DFT results

AlB2Ga3N6 (space group #156)
functional: rev-vdW-DF2
mean atomic volume: 9.7 Å³/atom

HgPSe2 (space group #166), at 1 GPa
functional: PBE
lattice parameter a: 3.852 Å
c-axis length: 20.52 Å
volumetric mass density: 7.358 g/cm^3
mean nearest-neighbour distance: 2.730 Å
shortest P–neighbor distance in the first coordination shell: 2.646 Å
largest P–ligand distance in the first coordination shell: 2.646 Å

Bi2CdS4 (space group I-42d)
functional: revPBE
remark: doubtful: it includes the strain energy of another functional's geometry
E_form: -0.35 eV atom⁻¹

Ge3PbS4 (space group #8)
functional: PBEsol
E_form: -0.34 eV atom⁻¹

BeGeCTe (space group I212121)
functional: r2SCAN
remark: doubtful
density of electronic states g(E) within roughly 0.2 eV on either side of the Fermi level: 0.085 states/eV per atom

N2TaTi (space group #174)
functional: PET-OMat-S (machine-learned potential)
remark: without LO-TO splitting
maximum zone-center phonon frequency (no LO-TO splitting): 686 cm⁻¹

HfSn2 (space group #180), +2.4% biaxial strain in the (0001) plane, other dimensions held
functional: PBE
remark: doubtful
strain energy E_s: 16.56 meV atom⁻¹

Ge2HfSi2Ti3 (space group #6), at 3 GPa
functional: PBE
density of electronic states g(E) within roughly 0.2 eV on either side of the Fermi level: 0.286 states/eV per atom

BCNbV (space group #160)
functional: r2SCAN
remark: doubtful: the average over energy may be far from the value at the Fermi level itself, and can even change the other way
density of electronic states g(E) within roughly 0.2 eV on either side of the Fermi level: 0.467 states/eV per atom

Hf3S8Zr (space group #38)
functional: SevenNet-0 (machine-learned potential)
mean atomic volume: 20.5 Å³/atom

As4HfZr (space group #31), +1.5% biaxial strain in the (100) plane
functional: rSCAN
density of electronic states g(E) within roughly 0.4 eV on either side of the Fermi level: 0.149 states/eV per atom

rock-salt zirconium monoarsenide
functional: LDA
remark: without LO-TO splitting
maximum zone-center phonon frequency (no LO-TO splitting): 247 cm⁻¹

MgTe2Zn (space group #160)
functional: PBEsol
conduction-band effective mass: 0.11 m₀

Ta2TiSi6 (space group C222)
functional: PBE
mean atomic volume: 14.5 Å³/atom

CdCo3O4 (space group #6)
functional: PBEsol
remark: not the ground state
E_form: -0.69 eV atom⁻¹

Cl2CsTl (space group #164)
functional: revPBE+SOC
calculated bandgap: 3.64 eV

InGaNSb (space group Pmm2)
functional: SevenNet-0 (machine-learned potential)
remark: doubtful: it relaxed to a cell whose proportions differ from the given one's by over 8%; without LO-TO splitting
maximum zone-center phonon frequency (no LO-TO splitting): 340 cm⁻¹

Cu2CdTiS4 (space group I-42m), -0.75% biaxial strain in the (110) plane
functional: HSEsol
calculated bandgap: 1.70 eV

CoFe2Ni (space group #10), +1% uniaxial strain along [010]
functional: LDA
density of electronic states g(E) within roughly 0.2 eV on either side of the Fermi level: 0.939 states/eV per atom
average Fermi velocity: 2.815 10⁵ m/s
near-E_F spin polarization: -66.85 %
largest local magnetic moment (spin contribution): 2.678 μB

gallium(III) arsenide (GaAs), +2.25% shear strain between [110] and [001]
functional: GW (G0W0 from PBE)
calculated direct band gap: 1.095 eV
experimental value: unstrained GaAs (zincblende, F-43m): band gap 1.43 eV

NbS2Se2W (space group #156)
functional: PET-OMat-S (machine-learned potential)
remark: doubtful: it includes the strain energy of another functional's geometry
E_form: -0.77 eV atom⁻¹

LiNaO2 (space group #123)
functional: MACE-MPA-0 (machine-learned potential)
remark: doubtful: the cell is unstable against strain in DFT
C11: 59.75 GPa
C12: 69.22 GPa
C13: 14.79 GPa
C33: 113.6 GPa
C44: -7.59 GPa

Pt2S3Se3Ti, 2D sheet
functional: LDA
remark: doubtful
ionization energy: 5.64 eV

NaCl-type lithium hydride, -3% uniaxial strain along [110]
functional: PBE
volumetric mass density: 0.849 g/cm^3
mean nearest-neighbour distance: 1.969 Å
shortest H–neighbor distance in the first coordination shell: 1.969 Å
largest H–ligand distance in the first coordination shell: 2.007 Å
mean transverse normal strain: 0.186 %
experimental value: unstrained LiH (cubic, Fm-3m): density 0.78 g/cm³ (298 K)

cubic BZO, +2.4% uniaxial strain along [111], other dimensions held
functional: PBE
calculated bandgap: 3.14 eV
experimental value: unstrained BaZrO3 (cubic perovskite, Pm-3m): band gap 5.3 eV

GaInN2 (space group #156)
functional: PBEsol
volumetric mass density: 6.576 g/cm^3
mean nearest-neighbour distance: 1.994 Å
lattice parameter a: 3.356 Å
c-axis length: 5.503 Å
d_avg (Ga site to first-shell neighbours): 1.925 Å

O4TiW (space group #119), -1.5% biaxial strain in the (001) plane
functional: r2SCAN
mean atomic volume: 10.7 Å³/atom

Pt3Pd (space group Cmmm), +0.5% uniaxial strain along [100]
functional: PBEsol
lattice parameter a: 5.566 Å
b lattice parameter: 7.785 Å
c-axis length: 2.753 Å
volumetric mass density: 19.26 g/cm^3
mean nearest-neighbour distance: 2.753 Å
shortest Pd–neighbor distance in the first coordination shell: 2.753 Å

AlGaP2 (space group #156)
functional: PBE+D3
mean atomic volume: 20.6 Å³/atom

AlN2Sc (space group #141)
functional: r2SCAN
remark: doubtful: it includes the strain energy of another functional's geometry
E_form: -1.72 eV atom⁻¹

NaMg (space group Pmmn)
functional: PBEsol
wavenumber of the lowest-lying optical phonon at the Brillouin zone centre (negative if imaginary): 70.50 cm⁻¹

geikielite (magnesium metatitanate) (space group #148)
functional: PET-OMat-S (machine-learned potential)
mean atomic volume: 10.5 Å³/atom
experimental value: volume 10.25 Å³/atom (diffraction)